Simulation summary

According to SevenNet-l3i5 (machine-learned potential), MnAl2Si (manganese aluminum silicide) in P63/mmc has a shear modulus (Hill average) of 44.98 GPa, a Young's modulus (Hill average) of 118.5 GPa, an elastic constant C11 of 204.7 GPa, an elastic constant C12 of 136.3 GPa, an elastic constant C13 of 39.28 GPa and an elastic constant C33 of 167.5 GPa.

According to SG4, NaTlSe2S in Cm (remark: doubtful) has a mean electronic relative permittivity of 11.45 and a long-wavelength refractive index (mean over directions) of 3.384.

At the DFT (PBEsol) level, Sc5Ga3N8 (scandium gallium nitride) in R-3m shows a bulk modulus of 217 GPa.

According to SCAN, the Ta-Ti-Rh-Al compound TaTiRh4Al6 in I4/mmm (remark: doubtful: it includes the strain energy of another functional's geometry) has an energy of mixing from TiRh2Al3 and TaRh2Al3 in the P4/mmm structure of -10.43 meV/atom.

According to DFT (r2SCAN), hexagonal La2O3 in P-3m1 (+2% uniaxial strain along [1-100]) has a volume of 16.4 Å³ per atom. Measurements on unstrained La2O3 (Ia-3) find a volume of 18.62 Å³/atom (diffraction).

At the DFT (r2SCAN) level, SrCa2N2 in P-3m1 shows an electron effective mass of 0.28 electron masses.

According to DFT (PBEsol), the Ta-Nb-Pt compound Ta3Nb5Pt2 in Amm2 has a longitudinal speed of sound in a polycrystal of 4.552 km/s, a transverse speed of sound in a polycrystal of 2.000 km/s and an elastic Debye temperature of 261.4 K.

At the HISS level, Sr2Au2AsP in Amm2 shows a calculated band gap of 0.79 eV.

According to BEEF-vdW, NiSi2 (nickel silicide) in Fm-3m (+3% uniaxial strain along [110], other dimensions held) has a density of states within about 0.2 eV of the Fermi level of 0.317 states/eV per atom, a mean Fermi velocity of 6.837 10⁵ m/s, a Drude plasma energy (mean over directions) of 5.796 eV, a resistivity times mean free path, ρλ (mean over directions) of 12.01 10⁻¹⁶ Ω m², an energy relative to the unstrained cell of 7.518 meV/atom and a uniaxial stress, positive in tension of 5.761 GPa. Measurements on unstrained NiSi2 (Fm-3m) find a plasma energy of 4.6 eV.

At the PET-OMat-S (machine-learned potential) level, RbNaZn2Bi2 in P-3m1 shows a volume of 32.7 Å³ per atom.

According to DFT (r2SCAN), NbRuBi in F-43m has a static dielectric constant of 38.6.

At the DFT (r2SCAN) level, ZrW3Ge2 (zirconium tungsten germanide) in I4mm shows a density of states within about 0.2 eV of the Fermi level of 0.362 states/eV per atom, a Drude plasma energy (mean over directions) of 2.284 eV, a Drude plasma energy (in the basal plane) of 2.530 eV, a Drude plasma energy (along c) of 1.690 eV, a resistivity times mean free path, ρλ (mean over directions) of 42.20 10⁻¹⁶ Ω m² and a resistivity times mean free path, ρλ (in the basal plane) of 35.57 10⁻¹⁶ Ω m².

At the DFT (r2SCAN) level, the Ba-Zn-Cd compound Ba4ZnCd in Cmmm (-4.5% biaxial strain in the (001) plane, other dimensions held) shows a lowest optical phonon at the zone centre (negative if imaginary) of 35.27 cm⁻¹.

At the PET-OMAD-S (machine-learned potential) level, the Pd-Pt-In compound Pd2PtIn3 in P-3m1 shows a bulk modulus of 132 GPa.

According to hybrid DFT (HSE06), SrRu2SiP in I4mm has a density of states within about 0.4 eV of the Fermi level of 0.335 states/eV per atom.

According to DFT (PBEsol), CuHg2GaS4 (copper mercury gallium sulfide) in I-4 has a bulk modulus of 72 GPa.